Measurements on unstrained Ni3Fe (Pm-3m) find a volume of 11.14 Å³/atom (diffraction). When L12 Ni3Fe (space group Pm-3m) (-4.5% biaxial strain in the (001) plane) is calculated with PBE, the volume per atom is 11 Å3/atom. We ran PBE+U on RbK₂Fe₃F₉ (space group P6₃/mmc) and found that its volume per atom is 15 Å3/atom. Measurements on Ni (Fm-3m) find a volume of 10.94 Å³/atom (diffraction). We ran PBEsol on Ni (space group Fm-3m) and found that its volume per atom is 10 Å3/atom. As measured, NiGe (Pnma) has a volume of 13.40 Å³/atom (diffraction). When MnP-type NiGe is calculated with MACE-MPA-0 (machine-learned potential), the volume per atom is 14 Å3/atom. We ran GFN1-xTB (tight binding) on ordered InP₀.₈Sb₀.₂ (space group I4̄m2) and found that its volume per atom is 28 Å3/atom. Measurements on MgGeO3 (C2/c) find a volume of 10.88 Å³/atom (293 K, diffraction). When clinopyroxene MgGeO₃ (space group C2/c) is calculated with rigid-ion Morse (force field), the volume per atom is 12 Å3/atom. As measured, Mo3Ga (Pm-3n) has a volume of 15.05 Å³/atom (2 K, diffraction). When A15 Mo3Ga (space group Pm-3n) is calculated with LDA, the volume per atom is 14 Å3/atom. When Al₂Co (space group I4/mmm) is calculated with PBE, the volume per atom is 13 Å3/atom. When CdZnS2 (space group P3m1) (+3% biaxial strain in the (11-20) plane) is calculated with Stillinger-Weber (force field), the volume per atom is 23 Å3/atom. We ran Stillinger-Weber (force field) on HgZnSSe (space group P3m1) (-0.8% biaxial strain in the (0001) plane) and found that its volume per atom is 24 Å3/atom. We ran r2SCAN on ordered Cd₀.₆Zn₀.₄O (space group R3̄m) (+2% uniaxial strain along [0001]) and found that its volume per atom is 12 Å3/atom. When HfNiGe₂Si₂ (space group F222) (at 1.5 GPa) is calculated with PBE, the volume per atom is 16 Å3/atom. We ran PBEsol on CrWN₂ (space group P6₃/mmc) (remark: doubtful) and found that its volume per atom is 9 Å3/atom. We ran PBEsol on ordered GeSe₀.₅Te₀.₅ (space group P4/mmm) and found that its volume per atom is 24 Å3/atom. We ran PBE on MgSnCd2Se4 (space group C2/m) (at 12 GPa) and found that its volume per atom is 21 Å3/atom. We ran PBE on MnWAl₂ (space group P4/mmm) and found that its volume per atom is 15 Å3/atom. Experimentally, AuCu3 (Pm-3m) has a volume of 13.08 Å³/atom (diffraction). When AuCu3 (space group R-3m) is calculated with PET-OMat-S (machine-learned potential), the volume per atom is 14 Å3/atom. When NbMoS₄ (space group P6̄m2) is calculated with rev-vdW-DF2, the volume per atom is 19 Å3/atom. We ran PET-MAD-S 1.6 (machine-learned potential) on ordered Ga₀.₅Al₁.₅O₃ (space group Cm) (-0.75% biaxial strain in the (001) plane) and found that its volume per atom is 10 Å3/atom. When Ba₂Sr₂MoRuO₈ (space group Amm2) (-1% biaxial strain in the (001) plane) is calculated with SevenNet-l3i5 (machine-learned potential), the volume per atom is 15 Å3/atom. When HfZr₂Se₆ (space group Immm) is calculated with PBEsol, the volume per atom is 23 Å3/atom. We ran AM05 on Al₃As₂Sb (space group I4̄m2) (+0.75% uniaxial strain along [001]) and found that its volume per atom is 25 Å3/atom. Measurements on LiBr (Fm-3m) find a volume of 20.81 Å³/atom (diffraction). When LiBr (space group I4/mmm) is calculated with LDA, the volume per atom is 22 Å3/atom. We ran MACE-MPA-0 (machine-learned potential) on SrPbTi₂O₆ (space group I4mm) (-0.75% uniaxial strain along [001]) and found that its volume per atom is 13 Å3/atom. We ran GFN1-xTB (tight binding) on ordered Ge₀.₈₇₅Si₀.₁₂₅ (space group Pmn2₁) and found that its volume per atom is 24 Å3/atom. When ordered W₀.₅Mo₀.₅S₂ (space group P6̄m2) (-2.4% biaxial strain in the (0001) plane) is calculated with GFN1-xTB (tight binding) (remark: doubtful: it relaxed to a cell whose proportions differ from the given one's by over 8%), the volume per atom is 17 Å3/atom. When Au₂CuSn₃ (space group P6₃/mmc) (-2.25% biaxial strain in the (0001) plane) is calculated with r2SCAN, the volume per atom is 21 Å3/atom. When La3FeAl2O9 (space group P4/mmm) (+1.5% uniaxial strain along [001]) is calculated with PBE, the volume per atom is 11 Å3/atom. When InGaSeTe₂ (space group R3m) is calculated with rVV10, the volume per atom is 28 Å3/atom. Experimentally, unstrained NaNO3 (R-3c) has a volume of 12.69 Å³/atom (diffraction). We ran PBEsol on nitratine (NaNO₃) (+1% uniaxial strain along [11-20]) and found that its volume per atom is 12 Å3/atom. When La₂YCr₂Pb₇ (space group Cmmm) is calculated with PBE, the volume per atom is 29 Å3/atom. We ran PBEsol on ordered TiSi₀.₅Ge₀.₅ (space group Pmmm) (at 20 GPa) and found that its volume per atom is 13 Å3/atom.